Calculated properties

DD-r²SCANH gives the neutral Zn_Mg defect in ordered Mg0.4Zn0.6Te [I-4m2] (30-atom cell) a theoretical widest gap near the Fermi level of 2.783 eV and a theoretical gap between filled and empty levels of 2.783 eV. MEAM (force field) predicts that the (0001) surface of TiCo3 [P63/mmc] (10.3 Å film) has a surface energy of 2.43 J/m². PET-OMat-S (machine-learned potential) predicts that the neutral Pt_i defect in ordered PtSe1.6Te0.4 [P-3m1] (45-atom cell, from the pure elements) (remark: doubtful: it includes the strain energy of another functional's geometry) has a formation energy of 1.39 eV. PBEsol predicts that Mg5HfAg4 [P4/mmm] has a formation energy of -0.15 eV per atom. r2SCAN predicts that the neutral Sn_Si defect (site 4 of 6) in Sn2Si6C7Ge [Cm] (32-atom cell, from the pure elements) has a formation energy of 2.06 eV. r2SCAN predicts that LiNbSe3 [R-3] has a hole mass (harmonic mean over directions) of 0.436 m_e. MACE-MPA-0 (machine-learned potential) gives Fe9ReGe8 [Cm] (middle pair) an interaction energy of the pair (negative for attraction) of 0.376 eV. PET-MAD-S 1.6 (machine-learned potential) gives RhPtPd2Ga2 [Pmc2_1] a bulk modulus of 170 GPa. PBEsol gives VPt2Ni [F222] a density of states within about 0.4 eV of the Fermi level of 1.022 states/eV per atom. r²SCAN+rVV10 predicts that the neutral B_i defect in TaV2Mn3 [P4/mmm] (24-atom cell) has a density of states within about 0.4 eV of the Fermi level of 0.457 states/eV per atom. HSE06 predicts that the (010) surface of Cs2PbSbH [P21/m] (7.0 Å film) has a theoretical smallest direct gap of 1.419 eV. r²SCAN+D3(BJ)-ATM predicts that a SrRh2Zn2(100) slab [I4/mmm] (10.6 Å film) has a work function of 3.92 eV. rev-vdW-DF2 gives an InGaNAs(010) slab [Cm] (7.4 Å film) (remark: doubtful: it includes the strain energy of another functional's geometry) a surface energy of 0.37 J/m². OFR2 gives a TlIO4(001) slab [I4_1/a] (12.6 Å film) an ionization energy of 7.41 eV. r2SCAN gives ordered Ba0.5Ca0.5Au [Fm-3m] a formation energy of -0.73 eV per atom. PBEsol predicts that ordered InP0.5As0.25Sb0.25 [P3m1] has a formation energy of -0.13 eV per atom. r2SCAN gives a (010)-cut slab of Fe2C (about 10 Å thick) a magnetic moment of 1.34 μB per atom. r²SCAN+rVV10 gives a Zr2Ni2Sn(100) slab [P4_2/mnm] (10.5 Å film) a density of states within about 0.2 eV of the Fermi level of 0.697 states/eV per atom. HSE06 gives ordered Li2Ba0.5Sr0.5O2 [C2/m] a theoretical band gap of 4.92 eV. LDA gives a scheelite ScVO4(001) slab (10.5 Å film) (remark: doubtful: it includes the strain energy of another functional's geometry) a surface energy of 0.91 J/m². LDA predicts that a two-dimensional structure of H2P2ZrO6 [P-3] (1 layer) has an ionization energy of 7.10 eV. optPBE-vdW gives tetragonal Heusler Rh2CoSb a density of states within about 0.4 eV of the Fermi level of 0.736 states/eV per atom, a spin polarisation near the Fermi level of -37.08 % and a largest spin moment on one atom of 1.608 μB. Measurements on it find an ordered moment of 2.24 μB (tetragonal D022 Heusler, single crystal, for Co, 10 K, single-crystal neutron diffraction). r2SCAN gives Cu7IrAl8O16 [P2/m] (far pair) (remark: doubtful: the reference from which the result counts may be unsound) an interaction energy of the pair (negative for attraction) of -0.358 eV. PET-OMAD-S (machine-learned potential) predicts that InSnBr3 [R3c] has a volume of 35.9 Å³ per atom.